Simulation summary

When Al4SnRhSc in P4/mmm ((100) in-plane biaxial strain of +0.5%) is calculated with SOGGA, the volume is 17.7 Å³ per atom.

When InSeCl7 in P1 (P = 1 GPa) is calculated with rev-vdW-DF2, the volume is 26.4 Å³ per atom.

We ran SevenNet-0 (machine-learned potential) on CuAg3S2 in I41/a ((001) in-plane biaxial strain of -0.8%) and found that its volume is 20.2 Å³ per atom. In the lab, unstrained CuAg3S2 (I41/amd) shows a volume of 18.41 Å³/atom (diffraction).

When InGa6N5As2 in R3m is calculated with PBEsol, the volume is 14.7 Å³ per atom.

When 4H-germanium in P63/mmc is calculated with LDA, the volume is 22.6 Å³ per atom. In the lab, Ge (Fd-3m) shows a volume of 22.64 Å³/atom (298 K, diffraction).

We ran MACE-MPA-0 (machine-learned potential) on NaScS2O8 in C2/m and found that its volume is 14.0 Å³ per atom.

We ran PBEsol on MgZnSiAl2 in I4mm (+2% uniaxial strain along [110]) and found that its volume is 17.7 Å³ per atom.

We ran PET-MAD-S 1.6+D3(BJ) (machine-learned potential) on Hg3PbSSe3 in P3m1 and found that its volume is 30.5 Å³ per atom.

When ordered HgS0.6Se0.4 in Cm is calculated with vdW-DF-C09, the volume is 27.6 Å³ per atom.

We ran PBEsol on Sc4AuCu2Zn in R-3m and found that its volume is 17.5 Å³ per atom.

We ran HSE06 on EuI3O9 in P21/c and found that its volume is 16.0 Å³ per atom.

We ran PBEsol on VMoP2 in P63/mmc and found that its volume is 13.5 Å³ per atom.

When PdPtHf4 in P4/mmm ((001) in-plane biaxial strain of +1.5%) is calculated with PBEsol, the volume is 18.9 Å³ per atom.

When K6AsBi in P-6m2 ((10-10) in-plane biaxial strain of -0.5%) is calculated with SevenNet-l3i5 (machine-learned potential), the volume is 42.6 Å³ per atom.

We ran MACE-MPA-0 (machine-learned potential) on AgCd2GaO4 in Ama2 and found that its volume is 15.6 Å³ per atom.

When CuAg in P4/mmm (-2.25% uniaxial deformation along [110]) is calculated with PBEsol, the volume is 14.0 Å³ per atom.

We ran AM05 on W2C in P-31m (+1.6% uniaxial strain along [0001]) and found that its volume is 12.4 Å³ per atom.

When AuNb in P4/mmm ((001) in-plane biaxial strain of +2%) is calculated with HSE06, the volume is 17.6 Å³ per atom.

When ordered Hf0.8Zr0.2S1.6Te0.4 in C2/m (P = 1.5 GPa) is calculated with rev-vdW-DF2, the volume is 23.2 Å³ per atom.

When magnesium telluride in F-43m ((110) in-plane biaxial strain of -0.5%) is calculated with WC, the volume is 33.3 Å³ per atom. In the lab, unstrained MgTe (P63mc) shows a volume of 33.00 Å³/atom (diffraction).

When LaBaNaBr6 in P3 is calculated with mBEEF, the volume is 31.6 Å³ per atom.

When TaNbAu6Zn4 in P4/mmm (at 15 GPa) is calculated with r2SCAN, the volume is 15.0 Å³ per atom.

We ran PET-OMat-S (machine-learned potential) on ZnNi3La2Sb4 in P-4m2 (-0.5% uniaxial deformation along [110]) and found that its volume is 21.2 Å³ per atom.

We ran PET-MAD-S 1.6 (machine-learned potential) on PbSn3Nb2 in Fdd2 and found that its volume is 22.9 Å³ per atom.